First-principles data

| Crystal | Symmetry | System | measured | Theory | Remark | Result |
|---|---|---|---|---|---|---|
| tantalum tungsten molybdenum nitride (TaWMoN3) | R3, rhombohedral | manganese substituting for molybdenum (Mn_{Mo}), 1 of 4 replaced | - | PBEsol | - | density of states N(E) averaged over approximately EF ± 0.4 eV 0.391 states/eV per atom; degree of spin polarisation around EF -1.55 %; total spin magnetic moment of the cell 3.606 μB; max. atomic spin moment ms 3.216 μB |
| titanium molybdenum telluride (TiMoTe4) | P-6m2, hexagonal | - | - | rVV10 | - | density of states N(E) averaged over approximately EF ± 0.4 eV 0.428 states/eV per atom |
| B2 MnNi | - | - | - | WC | - | density of states N(E) averaged over approximately EF ± 0.4 eV 0.808 states/eV per atom; degree of spin polarisation around EF -39.40 %; max. atomic spin moment ms 3.366 μB |
| PdPt7GeSi7 | Pm, monoclinic | neutral germanium-on-platinum antisite defect (Ge_{Pt}) (site 3 of 5), supercell size: 32 atoms | - | SCAN | - | density of states N(E) averaged over approximately EF ± 0.4 eV 0.272 states/eV per atom |
| niobium molybdenum sulfide (NbMoS4) | P-6m2, hexagonal | neutral niobium-on-molybdenum antisite defect (Nb_{Mo}), supercell size: 24 atoms | - | LDA | doubtful | density of states N(E) averaged over approximately EF ± 0.4 eV 0.486 states/eV per atom |
| Fe3NiB4 | Pm | - | - | PBE | - | density of states N(E) averaged over approximately EF ± 0.4 eV 0.621 states/eV per atom; degree of spin polarisation around EF -51.81 %; max. atomic spin moment ms 0.937 μB |
| titanium niobium boride (TiNbB2) | Amm2, orthorhombic | neutral boron interstitial (B_{i}), supercell size: 28 atoms | - | LAK | - | density of states N(E) averaged over approximately EF ± 0.4 eV 0.318 states/eV per atom |
| monoclinic silver(I) telluride | - | - | - | PBEsol | - | density of states N(E) averaged over approximately EF ± 0.4 eV 0.139 states/eV per atom |
| TiSnTe4 | P2/m | neutral Ti vacancy, 24-atom cell | - | PBE+D3(BJ) | - | density of states N(E) averaged over approximately EF ± 0.4 eV 0.635 states/eV per atom |
| intermetallic CuNi7 | Fm-3m, cubic | zinc substituting for nickel (Zn_{Ni}) (next to 12 Ni), 1 of 28 replaced | - | r²SCAN | - | density of states N(E) averaged over approximately EF ± 0.4 eV 1.062 states/eV per atom; degree of spin polarisation around EF -71.43 %; max. atomic spin moment ms 0.865 μB |
| Zr2S3Te | P3m1, trigonal | at a (0001) biaxial strain of +3%, indices referred to the ordered structure's axes | - | optB86b-vdW | doubtful: the average over energy may be far from the value at the Fermi level itself, and can even change the other way | density of states N(E) averaged over approximately EF ± 0.4 eV 0.512 states/eV per atom |
| AlB2-type manganese diboride | - | - | ordered moment = 2.6 μB (powder, for Mn, neutron diffraction) | LAK | - | density of states N(E) averaged over approximately EF ± 0.4 eV 0.131 states/eV per atom; max. atomic spin moment ms 3.204 μB |
| distrontium cuprate | Immm, orthorhombic | yttrium substituting for strontium (Y_{Sr}), 10% Y substitution | - | RPBE | - | density of states N(E) averaged over approximately EF ± 0.4 eV 0.188 states/eV per atom |
| dicobalt boride | I4/mcm, tetragonal | - | ordered moment = 0.8 μB (tetragonal CuAl2-type, for Co) | PBEsol | - | density of states N(E) averaged over approximately EF ± 0.4 eV 1.072 states/eV per atom; degree of spin polarisation around EF -47.34 %; max. atomic spin moment ms 0.918 μB |
| Al2NP | R-3m, rhombohedral | carbon substituting for nitrogen (C_{N}), 14.3% C substitution | - | PBE | - | density of states N(E) averaged over approximately EF ± 0.4 eV 0.178 states/eV per atom |
| Zr4Ge3Sn | P3m1, trigonal | at a (0001) biaxial strain of +2.4%, indices referred to the ordered structure's axes | - | LDA | - | density of states N(E) averaged over approximately EF ± 0.4 eV 0.790 states/eV per atom |
| NbSnS2 | P63/mmc | neutral Sn vacancy, 32-atom cell | - | PBEsol | - | density of states N(E) averaged over approximately EF ± 0.4 eV 0.411 states/eV per atom |
| orthorhombic chromium monoboride | - | copper substituting for chromium (Cu_{Cr}), 1 of 12 replaced | - | r²SCAN | - | density of states N(E) averaged over approximately EF ± 0.4 eV 0.598 states/eV per atom |
| Pt2CuAl2 | P3m1 | Ru substituting for Pt (next to 5 Al, 3 Cu and 3 Pt), 1 in 12 | - | PBE | - | density of states N(E) averaged over approximately EF ± 0.4 eV 0.441 states/eV per atom |
| fluorite-type niobium dihydride | - | - | - | PBE | - | density of states N(E) averaged over approximately EF ± 0.4 eV 0.366 states/eV per atom |
| Rh | Fm-3m | neutral O interstitial, 27-atom cell | - | r²SCAN | - | density of states N(E) averaged over approximately EF ± 0.4 eV 1.285 states/eV per atom |
| intermetallic AlCu | R-3m, rhombohedral | neutral aluminum-on-copper antisite defect (Al_{Cu}), supercell size: 32 atoms | - | PBE | - | density of states N(E) averaged over approximately EF ± 0.4 eV 0.320 states/eV per atom |
| In2GaNAs2 | P3m1 | neutral In-on-Ga antisite, 24-atom cell | - | r²SCAN | - | density of states N(E) averaged over approximately EF ± 0.4 eV 0.085 states/eV per atom |
| rutile-type iridium dioxide | - | neutral oxygen vacancy (V_{O}), supercell size: 24 atoms | - | r²SCAN | - | density of states N(E) averaged over approximately EF ± 0.4 eV 0.465 states/eV per atom |